Computed values

BaRuOF4 (Pbcm) by r2SCAN shifted to the HSE06 gap → n(0) 2.24, electronic part of the relative permittivity (ε_el) 5.02, long-wavelength birefringence 1.025, birefringence value (Δn) at λ = 589 nm 4.895, E_onset (direct absorption, α = 1/μm) 2.02 eV, computed absorption threshold measured from the band-gap energy 0.00 eV
BiCa₂KCl₈ (P2/m, no. 10) by r2SCAN+rVV10 shifted to the HSE06 gap → n(0) 1.80, electronic part of the relative permittivity (ε_el) 3.23, index of refraction n for 589 nm light 1.84, long-wavelength birefringence 0.021, birefringence value (Δn) at λ = 589 nm 0.019, Abbe number 25
FeMnO₃ (Ibca, no. 73) by r2SCAN+U shifted to the HSE06 gap → n(0) 2.30, electronic part of the relative permittivity (ε_el) 5.28, index of refraction n for 589 nm light 2.43, long-wavelength birefringence 0.042, birefringence value (Δn) at λ = 589 nm 0.041, E_onset (direct absorption, α = 1/μm) 2.91 eV
V₄Y₃LaO₁₆ (C222, no. 21) by r2SCAN shifted to the HSE06 gap → n(0) 2.02, electronic part of the relative permittivity (ε_el) 4.09, index of refraction n for 589 nm light 2.07, long-wavelength birefringence 0.166, birefringence value (Δn) at λ = 589 nm 0.180, Abbe number 28
C₂₀H₈F₁₀O₄ (P-1, no. 2) by r2SCAN+rVV10 shifted to the HSE06 gap → n(0) 1.75, electronic part of the relative permittivity (ε_el) 3.05, index of refraction n for 589 nm light 1.82, long-wavelength birefringence 0.233, birefringence value (Δn) at λ = 589 nm 0.304, Abbe number 12
WCs₃Cl₇ (P4/mbm, no. 127) by r2SCAN+U+rVV10 shifted to the HSE06 gap → n(0) 1.83, electronic part of the relative permittivity (ε_el) 3.35, index of refraction n for 589 nm light 1.90, long-wavelength birefringence 0.028, birefringence value (Δn) at λ = 589 nm 0.036, E_onset (direct absorption, α = 1/μm) 2.76 eV
MgTlSbCl₆ (P312, no. 149) by r2SCAN+rVV10 shifted to the HSE06 gap → n(0) 1.96, electronic part of the relative permittivity (ε_el) 3.85, index of refraction n for 589 nm light 2.04, long-wavelength birefringence 0.017, birefringence value (Δn) at λ = 589 nm 0.016, Abbe number 16
NbF₅ (C2/m, no. 12) by r2SCAN+rVV10 shifted to the HSE06 gap → n(0) 1.62, electronic part of the relative permittivity (ε_el) 2.62, index of refraction n for 589 nm light 1.64, long-wavelength birefringence 0.076, birefringence value (Δn) at λ = 589 nm 0.081, Abbe number 52
MgBiO₃ (R-3, no. 148) by r2SCAN shifted to the HSE06 gap → n(0) 2.34, electronic part of the relative permittivity (ε_el) 5.48, index of refraction n for 589 nm light 3.10, long-wavelength birefringence 0.013, birefringence value (Δn) at λ = 589 nm 0.470, E_onset (direct absorption, α = 1/μm) 2.15 eV
PuRb₂Br₂Cl₄ (C2/m, no. 12) by r2SCAN+rVV10 shifted to the HSE06 gap → n(0) 1.77, electronic part of the relative permittivity (ε_el) 3.13, index of refraction n for 589 nm light 1.82, long-wavelength birefringence 0.066, birefringence value (Δn) at λ = 589 nm 0.089, Abbe number 17
AuBa₈P₅ (I-4, no. 82) by r2SCAN+rVV10 shifted to the HSE06 gap → n(0) 3.08, electronic part of the relative permittivity (ε_el) 9.46, index of refraction n for 589 nm light 3.87, long-wavelength birefringence 0.211, birefringence value (Δn) at λ = 589 nm 0.269, E_onset (direct absorption, α = 1/μm) 1.57 eV
Ga₂Mg₂Te₅ (P-3m1, no. 164) by r2SCAN+rVV10 shifted to the HSE06 gap → n(0) 2.93, electronic part of the relative permittivity (ε_el) 8.57, index of refraction n for 589 nm light 3.39, long-wavelength birefringence 0.238, birefringence value (Δn) at λ = 589 nm 0.732, E_onset (direct absorption, α = 1/μm) 1.39 eV
β-BiKP₂Se₆ by r2SCAN shifted to the HSE06 gap+SOC → n(0) 2.87, electronic part of the relative permittivity (ε_el) 8.23, index of refraction n for 589 nm light 3.66, long-wavelength birefringence 0.087, birefringence value (Δn) at λ = 589 nm 0.230, E_onset (direct absorption, α = 1/μm) 1.97 eV
RbH3P2O6 (P-1) by r2SCAN shifted to the HSE06 gap → n(0) 1.56, electronic part of the relative permittivity (ε_el) 2.43, index of refraction n for 589 nm light 1.57, long-wavelength birefringence 0.036, birefringence value (Δn) at λ = 589 nm 0.037, Abbe number 64
spinel Ga₂ZnO₄ by r2SCAN shifted to the HSE06 gap → n(0) 1.88, electronic part of the relative permittivity (ε_el) 3.53, index of refraction n for 589 nm light 1.91, Abbe number 44, E_onset (direct absorption, α = 1/μm) 4.61 eV, computed absorption threshold measured from the band-gap energy 0.21 eV; vs experiment: refractive index 1.91 (spectroscopic ellipsometry), electronic permittivity 3.78 (single crystal, infrared ellipsometry)
α-V₂Zn₂O₇ by r2SCAN shifted to the HSE06 gap → n(0) 2.05, electronic part of the relative permittivity (ε_el) 4.19, index of refraction n for 589 nm light 2.12, long-wavelength birefringence 0.124, birefringence value (Δn) at λ = 589 nm 0.136, Abbe number 20
BiTeBr (P3m1, no. 156) by r2SCAN shifted to the HSE06 gap+SOC → n(0) 3.47, electronic part of the relative permittivity (ε_el) 12.1, index of refraction n for 589 nm light 3.68, long-wavelength birefringence 0.619, birefringence value (Δn) at λ = 589 nm 0.179, E_onset (direct absorption, α = 1/μm) 0.81 eV
InCs₆As₃ (P2₁/m, no. 11) by r2SCAN+rVV10 shifted to the HSE06 gap → n(0) 2.66, electronic part of the relative permittivity (ε_el) 7.06, index of refraction n for 589 nm light 3.31, long-wavelength birefringence 0.356, birefringence value (Δn) at λ = 589 nm 0.804, E_onset (direct absorption, α = 1/μm) 1.60 eV
IrNa₂Cs₂O₄ (C2/m, no. 12) by r2SCAN shifted to the HSE06 gap → n(0) 1.97, electronic part of the relative permittivity (ε_el) 3.88, index of refraction n for 589 nm light 2.08, long-wavelength birefringence 0.132, birefringence value (Δn) at λ = 589 nm 0.157, E_onset (direct absorption, α = 1/μm) 2.25 eV
TaNa₂KO₄ (I-42m, no. 121) by r2SCAN shifted to the HSE06 gap → n(0) 1.67, electronic part of the relative permittivity (ε_el) 2.78, index of refraction n for 589 nm light 1.69, long-wavelength birefringence 0.001, birefringence value (Δn) at λ = 589 nm 0.001, Abbe number 46
Ruddlesden-Popper Zr₂Ba₃S₇ (I4/mmm, no. 139) by r2SCAN+rVV10 shifted to the HSE06 gap → n(0) 2.63, electronic part of the relative permittivity (ε_el) 6.92, index of refraction n for 589 nm light 3.07, long-wavelength birefringence 0.013, birefringence value (Δn) at λ = 589 nm 0.075, E_onset (direct absorption, α = 1/μm) 1.65 eV
Na₄PoSe (P4/mmm, no. 123) by r2SCAN shifted to the HSE06 gap+SOC → n(0) 2.10, electronic part of the relative permittivity (ε_el) 4.41, index of refraction n for 589 nm light 2.31, long-wavelength birefringence 0.022, birefringence value (Δn) at λ = 589 nm 0.112, E_onset (direct absorption, α = 1/μm) 1.76 eV
HfIn₂I₂Br₄ (C2/m, no. 12) by r2SCAN+rVV10 shifted to the HSE06 gap → n(0) 2.29, electronic part of the relative permittivity (ε_el) 5.24, index of refraction n for 589 nm light 2.44, long-wavelength birefringence 0.027, birefringence value (Δn) at λ = 589 nm 0.031, Abbe number 10
CeTl₂GeSe₄ (P2/m, no. 10) by r2SCAN+rVV10 shifted to the HSE06 gap → n(0) 3.42, electronic part of the relative permittivity (ε_el) 11.7, index of refraction n for 589 nm light 4.01, long-wavelength birefringence 0.123, birefringence value (Δn) at λ = 589 nm 0.468, E_onset (direct absorption, α = 1/μm) 1.08 eV